{"formula": "Au1 Pd1", "sg": "P4/mmm", "case": "on the lattice of AuCu", "xc": "MS2", "remark": "doubtful", "avg. Fermi velocity vF [10⁵ m/s]": 4.657}
{"formula": "Mo1 S1 Se3 W1", "sg": "P3m1", "case": "+2% uniaxial strain along [11-20], other dimensions held", "xc": "DFT-LDA", "reciprocal of the direction-averaged inverse hole effective mass [m_e]": 0.775}
{"formula": "rock-salt indium(III) nitride", "xc": "DFT (PBEsol)", "E − EWZ [meV/atom]": 163.7}
{"formula": "Al4 Cd1 Mg1 O8", "sg": "F-43m", "xc": "SevenNet-0 (machine-learned potential)", "remark": "without LO-TO splitting", "maximum zone-center phonon frequency (no LO-TO splitting) [cm^-1]": 816}
{"formula": "WSSe", "sg": "P-6m2", "xc": "DFT (PBE)", "remark": "doubtful: it includes the strain energy of another functional's geometry", "formation energy [eV per atom]": -0.69}
{"formula": "Au1 In2", "sg": "P-3m1", "xc": "DFT (PBEsol)", "volume [A^3/atom]": 22.4, "lab value": "Au1 In2 (Fm-3m): volume 22.91 Å³/atom (diffraction)"}
{"formula": "silicon dioxide", "sg": "Cc", "xc": "DFT (PBEsol)", "smallest separation between any silicon atom and another atom [Å]": 1.612}
{"formula": "zinc-blende SiGe", "xc": "DFT-LDA", "formation energy [eV per atom]": 0.02}